Within mBEEF, Sr$_2$PdCu (space group #160) ((11$\bar{2}$0) biaxial strain, ε$_∥$ = -3%, ε$_⊥$ = 0) is found to have a computed band gap of 0.00 eV.

Ti$_2$AgAl$_3$ (space group #10) was studied in EAM (force field) (remark: doubtful: it relaxed to a cell whose proportions differ from the given one's by over 8%), where its volume equals 17.4 Å³/atom.

Within r²SCAN, ZrTiPd$_2$Cu$_2$In$_2$ (space group #115) is found to have a lattice constant a of 4.509 Å, a lattice constant c of 6.460 Å, a density of 8.959 g/cm³ and a mean distance to the nearest neighbour of 2.746 Å.

Ba2LuTaO6 (space group Fm-3m) was studied in SCAN+rVV10 (remark: doubtful: the cell's symmetry or starting geometry may have kept it from a lower structure), where its computed band gap equals 3.90 eV.

Within GGA-PBEsol, ScAlPAs (space group #160) (biaxially strained by -0.5% in the (11$\bar{2}$0) plane) is found to have an energy relative to the unstrained cell of 0.388 meV/atom and a mean in-plane stress, positive in tension of -0.514 GPa.

Within HSE, Ca$_3$Sn$_2$PbTe$_6$ (space group #12) (biaxially strained by +1% in the (001) plane) is found to have a volume of 33.3 Å³/atom.

Within GGA-PBEsol, Zr$_6$Ta$_3$Ir$_2$Rh (space group #65) (biaxially strained by +0.75% in the (100) plane) is found to have a lowest optical phonon at the zone centre (negative if imaginary) of 40.28 cm⁻¹.

Hf2CuPdAl2 (space group C2/m) was studied in SevenNet-0 (machine-learned potential), where its volume equals 16.6 Å³/atom.

HfTiNi$_2$Ge$_4$ (space group #99) (pressurized to 10 GPa) was studied in PET-OMat-S (machine-learned potential), where its lowest optical phonon at the zone centre (negative if imaginary) equals 100.9 cm⁻¹.

Measurements on BaO2 (I4/mmm) find a volume of 16.33 Å³/atom (diffraction). Within GGA-PBEsol, BaO2 (space group Fm-3m) is found to have a volume of 18.6 Å³/atom.

Within GGA-PBEsol, Pb$_4$Cd$_2$S$_3$Se$_3$ (space group #12) ([010] axis strained uniaxially by +1.5%) is found to have a volume of 25.1 Å³/atom.

Within r2SCANh, Sr$_2$AuO$_2$Cl (space group #166) is found to have a computed smallest direct gap of 3.728 eV.

Within HSE, SrBi$_2$S$_6$ (space group #162) ([1$\bar{1}$00] axis strained uniaxially by +2%) is found to have a computed smallest direct gap of 0.794 eV, an energy relative to the unstrained cell of 1.018 meV/atom and a uniaxial stress, positive in tension of 0.558 GPa.

Within r²SCAN, SnGeSi$_6$ (space group #6) is found to have a volume of 22.0 Å³/atom.

Within PET-OMat-S (machine-learned potential), HgMn$_3$SeTe$_3$ (space group #156) (remark: not the ground state) is found to have a volume of 31.6 Å³/atom.

Within r2SCAN+rVV10, V$_2$Ru$_3$Zn (space group #123) is found to have a density of states within about 0.4 eV of the Fermi level of 0.649 states/eV per atom.

Within r²SCAN, Ta$_4$Nb$_4$MnFe (space group #65) ([010] axis strained uniaxially by +2.4%) is found to have a volume of 16.6 Å³/atom.

When unstrained TaRh3 (Pm-3m) is measured, the volume is 14.38 Å³/atom (diffraction). L12 TaRh3 (space group Pm-3m) (+1.2% uniaxial strain along [001]) was studied in GGA-PBEsol, where its volume equals 14.3 Å³/atom.

Cs2CdS2 (space group Ibam) (-0.8% biaxial strain in the (010) plane) was studied in r2SCAN50, where its computed smallest direct gap equals 5.821 eV.

Within r²SCAN, GaAl$_2$N$_2$P (space group #156) (remark: doubtful) is found to have a Drude plasma energy (mean over directions) of 1.567 eV, a Drude plasma energy (along c) of 1.147 eV and a resistivity times mean free path, ρλ (along c) of 243.4 10⁻¹⁶ Ω m².

Within optB88-vdW+U, AuCdAlS3 (space group Cm) is found to have a volume of 22.8 Å³/atom.

MgPtPd$_2$ (space group #123) ((001) biaxial strain, ε$_∥$ = +2%, ε$_⊥$ = 0) was studied in GGA-PBEsol (remark: without LO-TO splitting), where its top optical phonon equals 254 cm-1.

Within r²SCAN, Hg3CdSe2Te2 (space group R3m) is found to have a lowest optical phonon at the zone centre (negative if imaginary) of 16.21 cm⁻¹.

Within SevenNet-l3i5 (machine-learned potential), Ti$_2$AgIn (space group #123) is found to have an elastic constant C44 of 49.44 GPa, a Poisson's ratio (Hill average) of 0.365, a longitudinal speed of sound in a polycrystal of 4.495 km/s, a transverse speed of sound in a polycrystal of 2.074 km/s and an elastic Debye temperature of 264.0 K.

Nb$_2$S$_3$O (space group #6) was studied in r2SCAN+D3(BJ), where its density equals 4.464 g/cm³, its mean distance to the nearest neighbour equals 2.264 Å, its lattice constant a equals 5.588 Å, its lattice constant b equals 3.254 Å, its lattice constant c equals 6.303 Å and its β of the conventional cell equals 104.7 °.

Within GGA-PBEsol, Cu$_5$Ge (space group #10) is found to have a volume of 11.9 Å³/atom.

MgHgSeTe (space group #160) was studied in r2SCAN+SOC (remark: doubtful: it includes the strain energy of another functional's geometry), where its energy of formation equals -0.76 eV/atom.

KAgAlGaS$_4$ (space group #82) was studied in LDA, where its volume equals 22.4 Å³/atom.

Rb$_2$KTeH (space group #123) (+3% strain along the [100] axis, no transverse cell relaxation) was studied in r²SCAN, where its energy relative to the unstrained cell equals 3.040 meV/atom and its uniaxial stress, positive in tension equals 0.931 GPa.

Experimentally, unstrained NbN (phase not stated) has a band gap of 0 eV (a metal, no gap). δ′-niobium nitride (space group #194) ([1$\bar{1}$00] axis strained uniaxially by -0.75%) was studied in MN15-L, where its computed band gap equals 0.00 eV.

Cd$_2$Hg$_3$Te$_5$ (space group #160) ((0001) biaxial strain, ε$_∥$ = -3%, ε$_⊥$ = 0) was studied in SevenNet-l3i5 (machine-learned potential), where its lowest optical phonon at the zone centre (negative if imaginary) equals 15.19 cm⁻¹.

Cu$_2$HgTiSSe$_3$ (space group #8) ([001]–[010] shear strain: +1.5%) was studied in SevenNet-l3i5+D3(BJ) (machine-learned potential), where its energy relative to the unstrained cell equals 0.186 meV/atom and its shear stress equals 0.176 GPa.